Simulation summary

Na2CrFeF6 (space group C2/m) / GGA-PBE (remark: without LO-TO splitting) / highest phonon wavenumber at q = 0 (without LO–TO splitting) 464 1/cm
Ti2STe2Se, sheet, -0.5% biaxial strain in its plane / DFT-LDA / work function φ 5.23 eV
Sn2GeSiO8 (space group C2), +0.75% biaxial strain in the (100) plane / GGA-PBEsol / computed minimum direct energy gap 2.638 eV
NbMoCSi (space group P3m1), on the lattice of WMoCSi / GGA-PBEsol / ⟨dNN⟩ 2.257 Å / ⟨dNN⟩ (Nb site, 3-fold coordination) 2.228 Å
TaRuBa2O6 (space group #225) / optB88-vdW / magnetic moment per atom 0.10 μB per atom
Al2GaSb3 (space group #44), [010] axis strained uniaxially by -2% / MACE-MPA-0 (machine-learned potential) / E(ε) − E(0) 2.659 meV per atom / tension-positive uniaxial stress -1.424 GPa
ZrCu (space group #63), biaxially strained by -3% in the (100) plane / r2SCAN meta-GGA / lattice constant a 3.382 Å / length of lattice vector b 10.15 Å / c lattice constant 3.990 Å / theoretical density 7.508 g/cm³ / ⟨dNN⟩ 2.604 Å / minimum first-shell distance around Cu 2.478 Å; vs expt.: unstrained ZrCu (amorphous): density 7.3 g/cm³ (metallic glass)
NaSbF6 (space group Fm-3m), -0.8% uniaxial strain along [110] / GGA-PBEsol / theoretical density 2.876 g/cm³ / ⟨dNN⟩ 1.958 Å / minimum first-shell distance around F 1.908 Å / maximum first-shell F–neighbour separation r_max 1.909 Å / mean transverse strain ε_trans 0.322 %
SnAuLi2 (space group #216) / GGA-PBEsol / lattice constant a 6.437 Å / theoretical density 8.209 g/cm³ / ⟨dNN⟩ 2.787 Å; vs expt.: a = 6.438 Å (diffraction)
Ti4Si3Ge (space group #47), biaxially strained by +2% in the (010) plane / GGA-PBEsol / maximum first-shell Si–neighbour separation r_max 2.850 Å / lattice strain Δd/d0 of the (010) planes -2.675 %
TiYRbO4 (space group #107), lattice parameters set to RbLaTiO4 values / HSE06 hybrid DFT / computed bandgap 3.73 eV
ScSbSe2Te2 (space group P-6m2) / rSCAN / computed bandgap 0.00 eV